Calculated properties

When an Y dopant on a Sc site (YSc) (site 1 of 3) in rhombohedral Sc3In3AlN7 in R3m, No. 160 (1 of 9 replaced) is calculated with r²SCAN, the lattice constant a is 3.213 Å, the lattice constant c is 54.67 Å, the mean distance from the doped site to its 6 nearest neighbours is 2.332 Å and the change in volume per atom is 1.396 %.

When ilmenite-type LN is calculated with r²SCAN, the lattice constant a is 5.209 Å and the lattice constant c is 14.22 Å. As measured, LiNbO3 (R-3) has a = 5.212, c = 14.356 Å (diffraction).

When a Nb dopant on a Ga site (NbGa) in tetragonal digallium pentatelluride in I4/m, No. 87 (25% Nb substitution) is calculated with r²SCAN, the lattice constant a is 8.137 Å, the lattice constant c is 7.044 Å, the mean distance from the doped site to its 4 nearest neighbours is 2.753 Å and the change in volume per atom is 1.478 %.

We ran GGA-PBEsol on a Fe dopant on a Co site (FeCo) (next to 4 Co and 8 Pt) in tetragonal Co5Pt3Pd2 in P4/mmm, No. 123 (4% Fe substitution) and found that its lattice constant a is 2.649 Å, its lattice constant c is 18.35 Å, its mean distance from the doped site to its 12 nearest neighbours is 2.642 Å and its change in volume per atom is 0.269 %.

When a Sn dopant on a Ta site (SnTa) in orthorhombic lithium tantalate in Cmcm, No. 63 (1 of 6 replaced) is calculated with GGA-PBEsol, the lattice constant a is 6.566 Å, the lattice constant b is 7.540 Å, the lattice constant c is 5.686 Å, the mean distance from the doped site to its 5 nearest neighbours is 2.035 Å and the change in volume per atom is 0.721 %.

We ran r²SCAN on GeSi7 in P-4m2 and found that its lattice constant a is 3.870 Å and its lattice constant c is 21.84 Å.

We ran r²SCAN on a Cl dopant on a Te site (ClTe) (site 1 of 3) in trigonal Zr5Te6 in P-3m1, No. 164 (1 of 18 replaced) and found that its lattice constant a is 11.76 Å, its lattice constant c is 7.156 Å, its mean distance from the doped site to its 5 nearest neighbours is 2.889 Å and its change in volume per atom is -0.895 %.

When a Zr dopant on a Sc site (ZrSc) (site 3 of 4) in trigonal YSc4InN6 in P3m1, No. 156 (1 of 12 replaced) is calculated with r²SCAN, the lattice constant a is 3.258 Å, the lattice constant c is 15.85 Å, the mean distance from the doped site to its 6 nearest neighbours is 2.260 Å and the change in volume per atom is 0.186 %.

When a Cd dopant on a Ga site (CdGa) in trigonal Sr2RuGa6 in P-3, No. 147 (1 of 18 replaced) is calculated with r²SCAN, the lattice constant a is 6.055 Å, the lattice constant c is 5.844 Å, the mean distance from the doped site to its 3 nearest neighbours is 2.827 Å and the change in volume per atom is 1.348 %.

When a S dopant on a P site (SP) in rhombohedral Rb4CdP2 in R-3m, No. 166 (1 of 8 replaced) is calculated with r²SCAN, the lattice constant a is 5.968 Å, the lattice constant c is 27.92 Å, the mean distance from the doped site to its nearest neighbour is 2.488 Å and the change in volume per atom is 0.841 %.

When Zr6PdBi2 in P31m is calculated with r²SCAN, the lattice constant a is 7.958 Å and the lattice constant c is 3.732 Å.

We ran r²SCAN on tetragonal Sr2Au4Zn3Ga in P-4m2, No. 115 and found that its lattice constant a is 4.613 Å and its lattice constant c is 10.01 Å.

When Si substituting for Ga in AuGa in Pnma (25% Si) is calculated with r²SCAN, the lattice constant a is 6.373 Å, the lattice constant b is 3.559 Å, the lattice constant c is 6.245 Å, the mean distance from the doped site to its 8 nearest neighbours is 2.740 Å and the change in volume per atom is -0.190 %.

When a Sb dopant on a P site (SbP) in rhombohedral HgAsP in R3m, No. 160 (1 of 16 replaced) is calculated with GGA-PBEsol, the lattice constant a is 3.424 Å, the lattice constant c is 21.06 Å, the mean distance from the doped site to its 3 nearest neighbours is 2.706 Å and the change in volume per atom is -1.420 %.

We ran r²SCAN on monoclinic Cd7HgSe7Te in Cm, No. 8 and found that its lattice constant a is 29.58 Å, its lattice constant b is 4.383 Å and its lattice constant c is 7.582 Å.

When Ba2WO3F4 in Cc is calculated with HSE, the lattice constant a is 11.55 Å, the lattice constant b is 9.481 Å and the lattice constant c is 7.184 Å. Measurements on it find a = 11.51, b = 9.38, c = 7.19 Å (powder diffraction, on the paper's own axes).

When a B dopant on a Ga site (BGa) in chalcopyrite silver thiogallate in I-42d, No. 122 (12.5% B substitution) is calculated with HSE, the lattice constant a is 5.737 Å, the lattice constant c is 10.21 Å, the mean distance from the doped site to its 4 nearest neighbours is 1.955 Å and the change in volume per atom is -3.517 %.

We ran GGA-PBEsol on cubic RhCo3 in Pm-3m, No. 221 and found that its lattice constant a is 3.568 Å, its density is 10.23 g/cm³, its mean distance to the nearest neighbour is 2.523 Å and its shortest distance between two atoms is 2.523 Å.

When orthorhombic WSeTe in Pmmn, No. 59 is calculated with r2SCAN+rVV10, the lattice constant a is 3.419 Å, the lattice constant b is 13.87 Å and the lattice constant c is 5.917 Å.

When a Cl dopant on a Te site (ClTe) (4-fold site) in monoclinic InGaSTe in Pm, No. 6 (1 of 8 replaced) is calculated with GGA-PBEsol, the lattice constant a is 4.504 Å, the lattice constant b is 4.012 Å, the lattice constant c is 10.92 Å, the mean distance from the doped site to its 4 nearest neighbours is 2.793 Å and the change in volume per atom is -4.603 %.

We ran GGA-PBEsol on trigonal Mn2Co3Ge in P-3m1, No. 164 and found that its lattice constant a is 3.989 Å and its lattice constant c is 9.787 Å.

We ran HSE on monoclinic CaVF5 in C2/c, No. 15 and found that its lattice constant a is 9.050 Å, its lattice constant b is 6.497 Å and its lattice constant c is 7.701 Å.

When a Ca dopant on a Pb site (CaPb) in B1 lead(II) selenide (1 of 16 replaced) is calculated with r²SCAN, the lattice constant a is 6.167 Å, the mean distance from the doped site to its 6 nearest neighbours is 3.018 Å and the change in volume per atom is -0.540 %.

When orthorhombic Y4Au3Al in Pmm2, No. 25 is calculated with r²SCAN, the lattice constant a is 3.769 Å, the lattice constant b is 4.573 Å and the lattice constant c is 11.17 Å.